First-principles data

crystal & symmetry & case & functional & remark & result & experiment \\
\hline
VNbO4 & Pmn21 & - & TM & doubtful: it includes the strain energy of another functional's geometry & formation energy -2.48 eV per atom & - \\
BaSr2MgTe4 & Cmmm & P2/m order with 62% unlike pairs & HSE06 & - & ρ 4.904 g/cm3; mean nearest-neighbour distance 3.204 Å & - \\
Zn5CaSe2Te4 & P3m1 & - & r2SCAN & - & directionally averaged hole effective mass (harmonic mean) 0.462 m₀ & - \\
SbGa3Se4Te2 & Cm & +1.6% axial strain in the [100] direction & r2SCAN & doubtful & directionally averaged hole effective mass (harmonic mean) 0.843 m₀ & - \\
GaAl5N5As & P1 & biaxially strained by -1.2% in the (001) plane & HSE06 & - & calculated minimum direct band gap 2.092 eV; directionally averaged hole effective mass (harmonic mean) 0.738 m₀; energy relative to the unstrained structure 3.344 meV/atom; mean in-plane normal stress in the tension-positive convention -3.721 GPa & - \\
MnCuNaSe2 & Cm & - & SOGGA11 & - & net spin moment 0.00 μ_B/atom & - \\
Co3W & R-3m & - & BEEF-vdW & doubtful: it includes the strain energy of another functional's geometry & formation energy -0.02 eV per atom & - \\
Sn3NiMn2 & Cmmm & - & HSE06 & - & mean atomic volume 20.4 Å3/atom & - \\
Mo6C5 & C2/m & - & HISS+SOC & - & calculated band gap 0.00 eV & - \\
Na2LiNiH6 & Fm-3m & - & LDA & - & Poisson's ratio νH in the Hill approximation 0.204; speed of sound (longitudinal, polycrystalline) 6.176 km s⁻¹; shear sound speed (polycrystalline) 3.765 km s⁻¹; θD from elastic constants 609.5 K & - \\
SrMoO4 & I41/a & at 16 GPa & HSE06 & - & calculated band gap 5.36 eV & - \\
Cu3Ti2 & I4/mmm & - & PET-OMat-S (machine-learned potential) & - & mean atomic volume 13.9 Å3/atom & volume 13.77 Å³/atom (diffraction) \\
zinc-blende cadmium selenide & - & - & rev-vdW-DF2 & without LO-TO splitting & highest optical phonon frequency at Γ 161 cm⁻¹ & zone-centre TO phonon 169 cm⁻¹ (zincblende, 300 K) \\
FeMnCsCl6 & P-31m & - & SOGGA & doubtful: it includes the strain energy of another functional's geometry & configurational energy (P312 ordering taken as zero) -13.67 meV/atom & - \\
Cu6WTi2 & P6/mmm & - & optB88-vdW & - & mean atomic volume 13.1 Å3/atom & - \\
LaCoO3 & Imma & at 6 GPa & PBEsol & - & unit cell dimension a 5.275 Å; lattice parameter b 7.442 Å; unit-cell parameter c 5.381 Å; ρ 7.731 g/cm3; mean nearest-neighbour distance 1.990 Å; minimum first-shell coordination distance d_min of La 2.376 Å & LaCoO3 (R-3c) at ambient pressure: density 7280 kg/m³, or 7.28 g/cm³ (298 K, theoretical density from lattice constants) \\
NiCoB2 & Pmc21 & - & HSE06 & - & N(E) within ~0.2 eV of EF 0.399 states/eV per atom & - \\
BaBi2HfO6 & R3 & +2.25% shear strain between [0001] and [1-100] & PBEsol & doubtful & directionally averaged hole effective mass (harmonic mean) 1.788 m₀ & - \\
Nb3MnO6 & P6322 & - & HSE06 & - & largest local magnetic moment (spin contribution) 4.542 μB & - \\
SrAuO2 & Cmmm & - & SevenNet-0 (machine-learned potential) & - & G_Hill 29.08 GPa; modulus of elasticity (Hill average) 78.66 GPa; Poisson's ratio νH in the Hill approximation 0.353; speed of sound (longitudinal, polycrystalline) 3.979 km s⁻¹; shear sound speed (polycrystalline) 1.898 km s⁻¹; θD from elastic constants 250.7 K & - \\
SeBr3 & Cm & at 2 GPa & HSE06+D3 & - & calculated minimum direct band gap 2.285 eV & - \\
PbHg2Zn2Se5 & R3m & - & M06 & - & calculated minimum direct band gap 1.283 eV & - \\
GaIn3TeSe3 & Cm & - & LDA & doubtful: it includes the strain energy of another functional's geometry & relative energy taking the Pm atomic ordering with 39% unlike-species pairs as zero 2.239 meV/atom & - \\
MnCsO2 & Fd-3m & - & HSE06 & - & net spin moment 1.00 μ_B/atom & - \\